Simulation summary

Crystal, Space group, System, Theory, Remark, Result, experiment
monoclinic KMgCuSe2, P2/c, -, DFT-HSE06, -, calculated minimum vertical band gap 3.457 eV, -
CaO, -, -, DD-RSH-CAM, -, calculated minimum vertical band gap 7.608 eV, "smallest direct gap = 6.88 eV (NaCl structure, 2 K, at X)"
orthorhombic ordered Ga0.5Al0.5N, Pmmn, -2% (100) biaxial strain, evGW0@PBEsol, -, calculated minimum vertical band gap 3.904 eV, -
rhombohedral Ti2Hf5C7, R3m, -, TASK, -, calculated minimum vertical band gap 1.336 eV, -
Fe4HfSi3, P4/mmm, -, HISS, doubtful, calculated minimum vertical band gap 1.226 eV, -
M-type LuTaO4, C2/c, -, HSEsol, -, calculated minimum vertical band gap 5.698 eV, -
rhombohedral CsNa2InCl6, R3, -, DFT-HSE06, -, calculated minimum vertical band gap 5.091 eV, -
triclinic SrLaZnNbO6, P1, -, DFT-HSE06, doubtful, calculated minimum vertical band gap 5.101 eV; directionally averaged hole effective mass (harmonic mean) 0.747 mₑ; Hill-averaged shear modulus G_H 61.87 GPa; Hill-averaged Young's modulus 163.3 GPa; Poisson's ratio (Voigt–Reuss–Hill average) 0.320; isotropic aggregate V_P 6.113 km/s, -
hexagonal ordered NaBeP0.5As0.5, P-6m2, -, mTASK, -, calculated minimum vertical band gap 3.478 eV, -
orthorhombic ordered Zr0.5Ti0.5SiO4, C222, -, r2SCANh, -, calculated minimum vertical band gap 3.597 eV, -
α-SnSe, -, +0.8% uniaxial deformation along [100], r2SCAN+rVV10, -, calculated minimum vertical band gap 1.176 eV, unstrained SnSe (Pnma): smallest direct gap = 1.3 eV (bulk)
Cd4HgSSe4, R3m, "+1.6% biaxial strain in the (0001) plane, other dimensions held", SOGGA, doubtful: the gap is so narrow that the bands may be crossed or inverted, calculated minimum vertical band gap 0.038 eV, -
LiF3, R-3m, -, TASK, -, calculated minimum vertical band gap 3.154 eV, -
cubic IrSbSe, P2_13, at the lattice parameters of IrSbS, DFT-PBEsol, -, calculated minimum vertical band gap 1.421 eV, -
HgTe, P3221, +2% biaxial strain in the (11-20) plane, TASK, -, calculated minimum vertical band gap 1.734 eV, "unstrained HgTe (F-43m): band gap = 0 eV (a semimetal, at an unstated temperature)"
Cs3KMoWO8, P3m1, -, rSCAN, -, calculated minimum vertical band gap 5.272 eV, -